DFT results

NbP (No. 109), pressurized to 3 GPa
functional: PET-OMAD-S (machine-learned potential)
remark: without LO-TO splitting
top zone-centre optical mode: 386 1/cm
experimental value: NbP (I41md) at ambient pressure: highest zone-centre phonon 391 cm⁻¹ (single crystal, Raman at room temperature)

omega-phase Ti, (0001) in-plane biaxial strain of -1.5%
functional: optB88-vdW
basal-plane ρλ: 11.68 10⁻¹⁶ Ω m²
c-axis resistivity–mean free path product: 13.53 10⁻¹⁶ Ω m²
total energy per atom referenced to zero strain: 6.265 meV/atom
average in-plane normal stress (+ tensile, − compressive): -3.967 GPa

MgZnO₂ (No. 123), (110) in-plane biaxial strain of +1.6%
functional: r²SCAN
total energy per atom referenced to zero strain: 4.155 meV/atom
average in-plane normal stress (+ tensile, − compressive): 4.279 GPa

Pt₂Al₃ (No. 164), under uniaxial strain of +0.5% in the [0001] direction
functional: MACE-MPA-0 (machine-learned potential)
V/N: 16.2 Å^3/atom

hcp Ag, hcp (A3) input geometry
functional: r²SCAN
resistivity ρ at 300 K: 2.0 μΩ·cm
experimental value: Ag (fcc, Fm-3m): resistivity 1.6 μΩ cm (293 K)

Ti₃VCN₃ (No. 99)
functional: PBEsol
lowest optical-branch frequency at the BZ center (negative for an imaginary mode): 185.5 1/cm

cubic Na₂S
functional: B3LYP
computed band gap Eg: 3.98 eV

Pd₂GeSi (No. 123)
functional: PET-OMat-S (machine-learned potential)
remark: without LO-TO splitting
top zone-centre optical mode: 281 1/cm

BN (P-6m2), -1% biaxial strain in the (0001) plane
functional: LDA
V/N: 8.5 Å^3/atom
experimental value: unstrained BN (F-43m): volume 5.91 Å³/atom (diffraction)

Ca3NSb (Pm-3m)
functional: PBEsol
heat of formation: -1.18 eV/atom

D019 La₃Al
functional: MACE-MPA-0 (machine-learned potential)
V/N: 30.6 Å^3/atom

SrMg2Sb2 (P-3m1)
functional: LDA
computed lowest direct band-gap energy E_dir: 1.549 eV

Ga₂AlBN₄ (No. 111), (001) in-plane biaxial strain of +1.5%
functional: rev-vdW-DF2
V/N: 9.8 Å^3/atom

alpha-LiGaO₂
functional: PBEsol
V/N: 8.8 Å^3/atom
experimental value: LiGaO2 (Pna21): volume 10.75 Å³/atom (diffraction)

AlBP₂ (No. 115), (110) in-plane biaxial strain of -0.75%
functional: PBEsol
compression modulus: 120 GPa

gamma-CuTi-type ZrAg
functional: MACE-MPA-0 (machine-learned potential)
remark: doubtful: it relaxed to a cell whose proportions differ from the given one's by over 8%
V/N: 20.1 Å^3/atom
experimental value: volume 19.85 Å³/atom (diffraction)